Computed values

- triclinic BaSr3SnSeS4 in P1: r2SCAN+rVV10 computed energy gap 1.97 eV
- hexagonal MgBeSi2C3 in P6_3/mmc: r2SCANh volume 9.6 Å³ per atom
- Pb2Sb2O7 in I41md: r2SCAN meta-GGA volume 13.8 Å³ per atom; vs experimental value: Pb2Sb2O7 (Fd-3m): volume = 12.78 Å³/atom (diffraction)
- rhombohedral ordered GeTe0.75S0.25 in R3m, temperature: 300, bands: hse06, doping: 19: Boltzmann transport at a constant relaxation time (r2SCAN's bands fitted to HSE06's, with spin-orbit coupling) p-type Seebeck coefficient S (10¹⁹ cm⁻³, 300 K, CRTA) 195 μV K⁻¹, conductivity effective mass m*_c for 10¹⁹ cm⁻³ p-type doping at room temperature 0.21 m_0, hole Fermi-surface complexity factor (carrier density 10¹⁹ cm⁻³, T = 300 K) 2.8, maximum p-type power factor at room temperature (τ = 10 fs) 17.6 μW/(cm K²), doping-optimized p-type power factor along the most favorable axis at room temperature for a 10 fs scattering time 22.3 μW/(cm K²), peak σS² along the most favourable axis relative to σS² along the least favourable axis at equal p-type doping (300 K) 2.5
- monoclinic Ca2AgN in P2_1/m: r2SCAN meta-GGA net magnetization 0.00 μB/atom
- monoclinic Zr4Nb4Ni in C2/m: r2SCAN meta-GGA computed energy gap 0.00 eV
- cubic perovskite YRh3B(100) surface: r2SCAN+rVV10 surface energy σ 2.50 J m⁻²
- monoclinic Na3Li3Lu4O9 in P2/m: HSE06 hybrid DFT net magnetization 0.00 μB/atom
- Cu5Si3 in P63/mcm, start: r²SCAN: G₀W₀@r2SCAN τ_e at 2 eV (G₀W₀) 10.1 fs, G₀W₀ IMFP for 2 eV electrons 8.4 nm, G0W0 hole lifetime at 2 eV 13.6 fs, hole λ_inel (2 eV, G₀W₀) 4.8 nm, G₀W₀ IMFP for 5 eV electrons 2.2 nm
- trigonal YAl7N8 in P3m1: HSE06 hybrid DFT computed energy gap 4.54 eV
- MgGeN2 in P41212: r2SCAN meta-GGA K_0 155 GPa
- NaSbSeS in Cc: G₀W₀@r2SCAN computed E_g,dir − E_g (G0W0, no excitonic effects) 0.06 eV